Simulation summary

Ir2HfSc2 (space group P-3m1, trigonal), +2.25% axial strain in the [11-20] direction by HSE06 → calculated electronic band gap 0.00 eV
antifluorite sodium monoxide by PBEsol → mean atomic volume 14.1 Å3/atom [experiment: volume = 14.25 Å³/atom (diffraction)]